DFT results

At the OFR2 level, beta-strontium cyanamide shows a calculated band gap E_g of 3.09 eV.
According to HSE06, CsCl-type cesium bromide (structure relaxed with r2SCAN+rVV10) has a calculated band gap E_g of 5.78 eV. As measured, CsBr (Pm-3m) has a band gap of 7.3 eV (CsCl type, mostly low-temperature values).
At the r²SCANh level, Co4Nb2O9 (P-3c1) shows a calculated band gap E_g of 2.54 eV.
At the BLYP level, vacancy-ordered double perovskite Rb2TeBr6 (Fm-3m) shows a calculated band gap E_g of 2.11 eV. Experiment gives Rb2TeBr6 (Fm-3m) an optical gap of 2.19 eV (optical).
According to r²SCANh, beta-ferrous sulfate has a calculated band gap E_g of 2.83 eV.
According to r²SCAN+D4, aragonite calcium carbonate (Pnma) has a calculated band gap E_g of 4.89 eV.
At the r²SCAN level, YAG (YAG) (Ia-3d) shows a calculated band gap E_g of 5.10 eV. As measured, it has a band gap of 6.5 eV.
At the G0W0@r²SCAN level, bismuthinite (bismuth sulfide) (structure relaxed with r2SCAN+rVV10) shows a calculated band gap E_g of 1.98 eV. In experiments on Bi2S3 (Pnma), the band gap is 1.3 eV (298 K).
At the HSE06, corrected for spin-orbit coupling level, Pb2Nb2O15Se4 (C2/c) shows a calculated band gap E_g of 3.99 eV. As measured, Pb2Nb2O15Se4 (monoclinic) has a band gap of 3.15 eV.
At the HSE06 level, hardystonite (ZnCa2Si2O7) shows a calculated band gap E_g of 5.89 eV.
At the HSE06+D3 level, Bi2Cs3I6Cl3 (P-3m1) shows a calculated band gap E_g of 2.59 eV. As measured, Bi2Cs3I6Cl3 (P-3m1) has a band gap of 2.07 eV.
At the B3LYP level, BaHo2ZnO5 (Pnma) (remark: 4f levels left out) shows a calculated band gap E_g of 5.08 eV.
At the HSEsol level, K4Ge(P2S6)2 (C2/c) shows a calculated band gap E_g of 3.25 eV. As measured, K4Ge(P2S6)2 (monoclinic) has a band gap of 3.0 eV (single crystal).
According to revPBE+D3, the cesium lutetium sulfide CsLu7S11 (Cmce) has a calculated band gap E_g of 1.80 eV.
According to HSEsol, monoclinic indium tantalate has a calculated band gap E_g of 5.38 eV.
According to HSEsol, Na2Ti2As2O (I4/mmm) has a calculated band gap E_g of 0.41 eV.